According to DFT (r2SCAN), tetragonal Au1 Ni1 V1 (No. 107) has an average volume per atom of 14 Å³ per atom. At the DFT (r2SCAN) level, tetragonal Au1 Nb2 Ni2 (No. 127) shows an average Bader volume of Nb of 13.4 Å3, an average Bader volume of Ni of 13.3 Å3 and an average Bader volume of Au of 20.4 Å3. At the DFT (r2SCAN) level, cubic Ge6 Ir7 Mn4 (No. 229) shows a DOS(E_F) of 0.32 per eV per atom. According to DFT (r2SCAN), monoclinic S5 Sb1 Sc6 (No. 12) has a minimum scandium–sulfur bond distance d_min of 2.52 Å and a minimum scandium–antimony bond distance d_min of 2.81 Å. At the DFT (r2SCAN) level, monoclinic C3 K1 N3 O4 (No. 12) shows an average volume per atom of 13 Å³ per atom. In the lab, it shows a volume of 12.27 Å³/atom (93 K, diffraction). At the DFT (r2SCAN) level, cubic B6 Fe3 Ni20 (No. 225) shows a slope of ln(magnetic moment) vs. ln(volume) of 0.70 and a K of 242 GPa. At the hybrid DFT (HSE06) level, monoclinic Au1 Br1 Se2 (No. 8) shows a calculated minimum direct band gap of 0.50 eV, a bandgap calculated with spin–orbit coupling (SOC) of 0.05 eV and a calculated minimum vertical band gap in the presence of SOC of 0.52 eV. According to DFT (r2SCAN), Sc4NiPt3 (Pmmm) has a total DOS at the Fermi energy calculated with SOC of 0.60 per eV per atom and a cohesive energy with SOC of 5.59 eV per atom. At the DFT (r2SCAN) level, tetragonal Ga1 Y1 Zr1 (No. 139) shows an Y 4d contribution to N(E_F) in states per eV per Y atom of 0.82, a Zr 4d contribution to N(E_F) in states per eV per Zr atom of 1.18, a Ga 4s contribution to N(E_F) in states per eV per Ga atom of 0.022 and a Ga 4p contribution to N(E_F) in states per eV per Ga atom of 0.25. According to DFT (r2SCAN), cubic Au1 Gd1 Pb1 (No. 216) has a slope of ln(magnetic moment) vs. ln(volume) of 0.03 and a K of 77.5 GPa. At the DFT (r2SCAN) level, monoclinic Cm3Re2O10 (No. 12) shows a Cm 6d PDOS per atom integrated over occupied states of 1.1, an occupied Cm 6d band center relative to the VBM of -4.75 eV, a Cm 5f PDOS per atom integrated over occupied states of 7.1, an occupied Cm 5f band center relative to the VBM of -2.19 eV, a number of 5d electrons per rhenium atom in filled states of 4.2 and a mean energy of the filled rhenium 5d states measured from the valence band edge of -5.78 eV. According to DFT (r2SCAN), orthorhombic P1 Pd2 Pt2 (No. 37) has a total DOS at the Fermi energy calculated with SOC of 0.56 per eV per atom. At the DFT (r2SCAN) level, cubic Ag16 Al7 Y6 (No. 225) shows an average volume per atom of 19 Å³ per atom. According to r2SCAN+rVV10, C6H8ClN3O5 (P-1) has a minimum hydrogen–oxygen bond distance d_min of 0.97 Å, a minimum hydrogen–nitrogen bond distance d_min of 1.02 Å, a minimum carbon–hydrogen bond distance d_min of 1.08 Å, a nearest-neighbour N–N distance of 1.31 Å, a minimum carbon–nitrogen bond distance d_min of 1.36 Å and a minimum oxygen–chlorine bond distance d_min of 1.44 Å. At the r2SCAN shifted to the HSE06 gap level, Na3YBi2S6 (C2/m) shows a lowest photon energy with direct absorption coefficient α_dir ≥ 1 μm⁻¹ of 3.28 eV, a calculated E_onset − E_g of 0.52 eV, a lowest photon energy with direct absorption coefficient α_dir ≥ 10 μm⁻¹ of 3.39 eV, a direct optical absorption coefficient α at λ = 589 nm of 0.00 per μm and an ideal solar cell efficiency for a 0.5 μm thick absorber with direct absorption only of 2.4 %. According to DFT (r2SCAN), tetragonal Ag2 Cu1 Ga1 S4 (No. 82) has a stiffness coefficient c11 of 84.3 GPa, a stiffness coefficient c12 of 74.0 GPa, a stiffness coefficient c13 of 65.8 GPa, a stiffness coefficient c33 of 77.6 GPa, a stiffness coefficient c44 of 19.2 GPa and a stiffness coefficient c66 of 26.4 GPa.